Calculations on ordered Ta0.5Nb0.5N (No. 7) with DFT (r2SCAN) yield a bulk modulus B of 345 GPa.

Calculations on CdZn5S6 (No. 156) with SevenNet-0 (machine-learned potential) yield a bulk modulus B of 66 GPa.

Calculations on L12 Pd3Au (No. 221) with SevenNet-l3i5 (machine-learned potential) yield a bulk modulus B of 157 GPa.

With DFT-PBEsol, we obtain for ordered Ta0.25Nb0.75 (No. 225) a bulk modulus B of 188 GPa.

Calculations on Ag4SO (No. 215) with DFT-PBE yield a bulk modulus B of 56 GPa.

With PET-MAD-S 1.6 (machine-learned potential), we obtain for TiNbGe4 (No. 22) a bulk modulus B of 122 GPa.

Calculations on ordered Hf0.5Ti0.5S2 (No. 7) with DFT-PBE yield a bulk modulus B of 90 GPa.

Experimentally, ScN (Fm-3m) has a bulk modulus of 221 GPa (powder, synchrotron XRD in a diamond anvil cell to 53.9 GPa). Calculations on rock-salt scandium nitride (No. 225) with MACE-MPA-0 (machine-learned potential) yield a bulk modulus B of 193 GPa.

Measurements on ScAlO3 (GdFeO3-type perovskite, Pnma) find a bulk modulus of 218 GPa (isothermal, from high-pressure compression). Calculations on scandium aluminate (No. 161) with rigid-ion Morse (force field) yield a bulk modulus B of 211 GPa.

With MEAM (force field), we obtain for L10 NiPt (No. 123) a bulk modulus B of 232 GPa.

Calculations on MoSi3C4 (No. 156) with DFT-PBEsol yield a bulk modulus B of 221 GPa.

Calculations on ordered Si0.5Ge0.5C (No. 115) with DFT-PBE yield a bulk modulus B of 196 GPa.

With SevenNet-0 (machine-learned potential), we obtain for Ca3MgTe8 (No. 148) a bulk modulus B of 33 GPa.

Calculations on molybdenum(VI) oxide (No. 63) with DFT-PBEsol yield a bulk modulus B of 111 GPa.

Calculations on Hf2VC3 (P2/m) with PET-OMAD-S (machine-learned potential) yield a bulk modulus B of 260 GPa.

Calculations on chalcopyrite ZnSiAs2 (I-42d) with DFT-PBE yield a bulk modulus B of 67 GPa.

Calculations on YHfZrTi (No. 8) with PET-OMat-S (machine-learned potential) yield a bulk modulus B of 70 GPa.

Calculations on NbWMo2 (Cmmm) with DFT-PBEsol yield a bulk modulus B of 264 GPa.

Calculations on D019 Mg3Sn with DFT-PBEsol yield a bulk modulus B of 44 GPa.

With PET-OMat-S (machine-learned potential), we obtain for ordered Zr0.5Ti0.5Si (No. 26) a bulk modulus B of 140 GPa.

With DFT-PBEsol, we obtain for Ge3C (P-6m2) a bulk modulus B of 90 GPa.

Experimentally, FeCoNi (alloy, Fm-3m) has a bulk modulus of 177 GPa (from single-crystal sound velocities). With PET-OMat-S (machine-learned potential), we obtain for FeCoNi (P3m1) a bulk modulus B of 168 GPa.

With SevenNet-l3i5 (machine-learned potential), we obtain for ordered HgTe0.25Se0.75 (No. 215) a bulk modulus B of 41 GPa.

With DFT-PBE, we obtain for ScInN2 (P3m1) a bulk modulus B of 130 GPa.

With MACE-MPA-0 (machine-learned potential), we obtain for TiTaCoAl3 (No. 38) a bulk modulus B of 148 GPa.

With MACE-MPA-0 (machine-learned potential), we obtain for FeCoNi2 (No. 47) a bulk modulus B of 202 GPa.

With PET-OMAD-S (machine-learned potential), we obtain for Ti6BGa2 (No. 189) a bulk modulus B of 124 GPa.

In the lab, Mg2SiO4 (Fd-3m) shows a bulk modulus of 184 GPa (spinel, 300 K). Calculations on Mg2SiO4 (Fd-3m) with MACE-MPA-0 (machine-learned potential) yield a bulk modulus B of 161 GPa.

With PET-OMAD-S (machine-learned potential), we obtain for ordered Si0.625Ge0.375 (No. 215) a bulk modulus B of 80 GPa.

Calculations on RuCoNiPt2Al5 (No. 38) with PET-OMat-S (machine-learned potential) yield a bulk modulus B of 177 GPa.

Calculations on HfTi2N3 (No. 139) with DFT-PBEsol yield a bulk modulus B of 284 GPa.

With PET-OMAD-S (machine-learned potential), we obtain for ordered ZnTe0.5Se0.5 (No. 8) a bulk modulus B of 55 GPa.